When C12H12N2Te2 (P-1) is measured, the volume is 11.63 Å³/atom (93 K, diffraction). Calculations on C₁₂H₁₂N₂Te₂ in P1̄, #2 with PET-OMat-S+D3(BJ) (machine-learned potential) yield a volume of 10.9 Å³ per atom.
Calculations on Sn₂Ge₂Si₃ in R3m, #160 (+1.6% biaxial strain in the (0001) plane) with BEEF-vdW yield an E(ε) − E(0) of 5.186 meV atom⁻¹ and a mean biaxial stress (tension positive) of 2.014 GPa.
With DFT (PBEsol), we obtain for Ta4CrFe3 in I4/mmm (I4/mmm order with 50% unlike pairs) a theoretical band gap of 0.00 eV.
Calculations on CsBiSSe in R3m (-0.8% biaxial strain in the (0001) plane) with DFT-LDA (remark: doubtful) yield a reciprocal of the direction-averaged inverse hole effective mass of 0.578 m_e.
Calculations on Mg₃Zn₃S₂Se₄ in P3m1, #156 (at 2 GPa) with WC yield a reciprocal of the direction-averaged inverse hole effective mass of 0.429 m_e.
Calculations on In₂Zn₂O₅ (indium zinc oxide) in P3̄m1, #164 (on the lattice of Sc2Zn2O5) with RS-DDH yield a theoretical lowest direct bandgap of 2.802 eV.
Calculations on the Er-Zr-Bi compound ErZrBi in P4/nmm, #129 (at 6 GPa) with r2SCAN meta-GGA (remark: doubtful) yield a N(E) within ~0.2 eV of EF of 2.117 states/eV per atom.
Calculations on YLuTa₂N₄O₂ in Fmm2, #42 with WC (remark: doubtful: it includes the strain energy of another functional's geometry) yield a formation energy of -1.92 eV/atom.
With rVV10, we obtain for C5FeO5 in C2/c (at 8 GPa) (remark: doubtful) a reciprocal of the direction-averaged inverse hole effective mass of 2.805 m_e.
With HSE06 hybrid DFT, we obtain for Li₂Al₂SiS₆ in Cc, #9 an effective mass of electrons of 0.42 m_e.
With WC, we obtain for Ga₃AlPAs₃ in Pmm2, #25 (-3% uniaxial strain along [100]) a theoretical lowest direct bandgap of 0.827 eV.
With HSE06 hybrid DFT, we obtain for titanite-type CaGe2O5 in C2/c (at 4 GPa) a threshold energy for strong absorption (10 per micrometer) of 6.180 eV, a power reflection coefficient at 589 nm of 8.434 %, a refractive index at a wavelength of 589 nm of 1.819, a k at 589 nm of 0.000, a refractive index at a wavelength of 193 nm of 2.124 and a k at 193 nm of 0.182.
Calculations on BaBiSe₃ (barium bismuth selenide) in P1̄, #2 with BEEF-vdW (remark: doubtful: it includes the strain energy of another functional's geometry) yield a formation energy of -0.90 eV/atom.
Calculations on Co₆HfTaTiSi₆ in Fmm2, #42 (at 5 GPa) with HSE06 hybrid DFT yield a theoretical band gap of 0.00 eV.
Calculations on C₇H₆FN₃O₄S₂ in P1, #1 (+2.4% biaxial strain in the (001) plane, other dimensions held) with HSE06+D3 yield a mean nearest-neighbour distance of 1.228 Å, a shortest N nearest-neighbour distance of 1.014 Å and a d_max from N to its first coordination shell of 1.295 Å.
With DFT (PBEsol), we obtain for KTaO2 in P63/mmc a G_Hill of 102.5 GPa, a modulus of elasticity (Hill average) of 253.3 GPa, a C11 of 347.2 GPa, a C12 of 107.6 GPa and a C13 of 60.70 GPa.